First-principles data

[DFT (r2SCAN)] Rb₂Hf₂O₅ (rubidium hafnium oxide) (C2/m), (001) surface plane: surface energy = 0.37 J/m2
[hybrid DFT (HSE06)] MgHg8Zn3S12 (Fmm2): computed band gap = 1.21 eV
[DFT (r2SCAN)] Ba3Ta3O10 (C2/m): formation energy = -3.23 eV/atom
[DFT (r2SCAN)] Ta-Mn-Al compound TaMnAl (Cmcm): formation energy = -0.32 eV/atom
[r2SCAN+D4] GeS2 (P-3): volume = 20.6 Å³/atom; vs experiment: GeS2 (I-42d): volume = 22.88 Å³/atom (diffraction)
[DFT (r2SCAN)] MoGe₂ (molybdenum germanide) (P6₂22): bulk modulus = 177 GPa
[DFT (r2SCAN)] NaNbO₃ (sodium niobium oxide) (P1̄): bulk modulus = 53 GPa; vs experiment: NaNbO3 (Pbcm): bulk modulus = 157.5 GPa (298 K)
[r2SCAN+rVV10] filled skutterudite BaIr₄As₁₂: bulk modulus = 130 GPa
[r2SCAN+rVV10] BeP₂ (beryllium phosphide) (C2/c): volume = 15.7 Å³/atom
[r2SCAN+rVV10] NbReO₆ (niobium rhenium oxide) (P4̄2₁m): density = 6.46 g/cm³, energy above competing phases = -6 meV/atom, cohesive energy = 6.20 eV/atom
[hybrid DFT (HSE06)] Ca3N2 (P-1): computed least direct gap = 1.19 eV; vs experiment: Ca3N2 (α, anti-bixbyite, Ia-3): band gap = 1.55 eV
[DFT (r2SCAN)] HfW7 (Im-3m), dilute Mo solute: heat of solution of Mo = -0.97 eV, heat of solution of Mo at saturation = -0.95 eV, change of volume by one atom of Mo = -3.4 Å³
[r2SCAN+rVV10] GdO (gadolinium oxide) (P3m1): density = 8.29 g/cm³, energy above competing phases = 38 meV/atom, cohesive energy = 6.67 eV/atom, states at Fermi level = 0.13 per eV per atom
[r2SCANh] alpha-PbO2-type GeO₂ (Pbcn): volume = 9.0 Å³/atom; vs experiment: GeO2 (P42/mnm): volume = 9.26 Å³/atom (diffraction)
[r2SCAN+U] Ba₁₅Cu₈CdW₈O₄₈ (P4̄m2): formation energy = -2.43 eV/atom
[r2SCAN+rVV10] HfSeS (F4̄3m): shear modulus = 32 GPa, Young's modulus = 78 GPa
[HSE06 (on a learned potential's structures, which DFT didn't relax again where its forces were small, with any size correction from that potential's own relaxations, and in HSE06's lattice)] Mg6Hf9N16 (P2), ion: Cu, by: interstitial, directions: 1: migration barrier for interstitial Cu along the easiest path, by HSE06 = 6.58 eV
[DFT (r2SCAN)] NiAs-type MgS (P63/mmc): formation energy = -1.65 eV/atom; vs experiment: MgS (Fm-3m): formation enthalpy = -346 kJ/mol, or -1.793 eV/atom (298.15 K)
[DFT (r2SCAN)] ordered Cd₀.₅Zn₀.₅Te(112) slab (P4̄m2): surface energy = 0.28 J/m2
[DFT (r2SCAN)] Be₂AlCN (P6₃cm): density = 2.86 g/cm³, energy above competing phases = 110 meV/atom, cohesive energy = 5.43 eV/atom
[DFT (r2SCAN)] Zn₄InAl₅S₁₂ (zinc indium aluminum sulfide) (P1), (001) surface plane: surface energy = 0.52 J/m2
[DFT (r2SCAN)] CaAl₂SiC₃ (P6₃mc): formation energy = -0.25 eV/atom
[r2SCAN+rVV10] ordered Sr₀.₅Ca₀.₅Te (R3̄m), Hᵢ center: binding energy of one added H atom = -1.75 eV, volume that one added H atom takes up = 0.1 Å³, change of the cell's net moment with one H atom added = 1 μB
[r2SCAN+rVV10] Ag₂Te (silver telluride) (P1): density = 8.07 g/cm³, cohesive energy = 3.00 eV/atom; vs experiment: Ag2Te (P21/c): cohesive energy = 2.82 eV per atom (heats of formation); Ag2Te (hessite, P21/c): density = 8.405 g/cm³ (X-ray density)
[DFT (r2SCAN)] Ba6Si2O (P21/c): formation energy = -0.86 eV/atom
[hybrid DFT (HSE06)] SrLaAlTiO₆ (Pmmm): computed least direct gap = 4.17 eV, computed band gap with spin-orbit coupling = 3.98 eV
[r2SCAN+rVV10] Rb3YF6 (Ia-3), (100) surface: surface energy = 0.38 J/m2
[DFT (r2SCAN)] Pd3Al4Ge (R-3m): density = 6.26 g/cm³, cohesive energy = 4.39 eV/atom, states at Fermi level = 0.31 per eV per atom
[DFT (r2SCAN)] La₆Cu₅Sb₈ (lanthanum copper antimonide) (P222₁), (210) surface plane: work function = 3.92 eV
[an optimally tuned hybrid with spin-orbit coupling] ZnGeN2 (I-42d): computed band gap = 3.25 eV; vs experiment: ZnGeN2 (orthorhombic, Pna21): band gap = 3.3 eV (direct)
[DFT (r2SCAN)] NaTa2N3 (P63/mmc): largest atomic moment = 0.12 μB, magnetisation = 0.00 T, size of the spin polarisation at Fermi level = 0.00 %, lead of parallel spins over the best other order = -6 meV per magnetic atom
[hybrid DFT (HSE06)] Lu₂SeS₂ (Immm): computed least direct gap = 3.22 eV, computed band gap with spin-orbit coupling = 2.51 eV